BOBr [#76]; r2SCAN meta-GGA; volume 23.4 Å³ per atom
Cs₂NiO₃ [#63]; HSE06 hybrid DFT; electronic band gap at the HSE06 level 1.77 eV
Li₄SCl₂ [#121]; r2SCANh; volume 24.7 Å³ per atom
RbMnTe2 [I-4m2]; r2SCAN+rVV10; volume 34.5 Å³ per atom
GdPt₂Cd₅ [#59]; r2SCAN meta-GGA; mass density 10.76 g/cc; energy above the convex hull of competing phases 50 meV per atom; cohesive energy 3.05 eV/atom; total DOS at the Fermi energy 0.39 per eV per atom
KCuCd₃S₄ [#8]; r2SCAN meta-GGA; volume 24.2 Å³ per atom
GaSe₂S₄Cl₃ [#2]; r2SCAN+D4; volume 27.8 Å³ per atom
YFe2O4 [P2/c]; r2SCAN meta-GGA; E_f -2.28 eV/atom
PtCd₄ [#229]; r2SCAN meta-GGA; net magnetic moment μ 0.00 μ_B/atom
SrFeTeO₆ [#5]; r2SCAN+U; mass density 4.93 g/cc; energy above the convex hull of competing phases 17 meV per atom
Mg₂MoO₄Cl₂ [#38]; DFT (PBE); net magnetic moment μ 0.00 μ_B/atom
Ba₂FeIrO₆ [#166]; r2SCAN meta-GGA; maximum local magnetic moment 3.80 μB; μ_0M 0.43 T; absolute spin polarisation at the Fermi level 100 %; FM stabilisation energy against the most favourable competing order 24 meV per magnetic atom
SrBr2 [Pnma]; the RPA on the volume (on PBEsol's orbitals); RPA atomic volume 34.15 Å³ per atom; vs expt.: volume = 37.65 Å³/atom (diffraction)
Cr₃Fe₃GeAs₂ [#189]; DFT (PBE); computed E_g 0.00 eV
CuNiO(PO₄) [#15]; a study of an altermagnet's splitting in HSE06 (with r2SCAN's k-mesh correction) (remark: from a coarse k-mesh); average altermagnetic spin splitting (HSE06) 0.048 eV
BaReO₃N [#76]; HSE06 hybrid DFT; computed min. direct gap 4.71 eV; computed E_g (with SOC) 4.67 eV; mass density 6.21 g/cc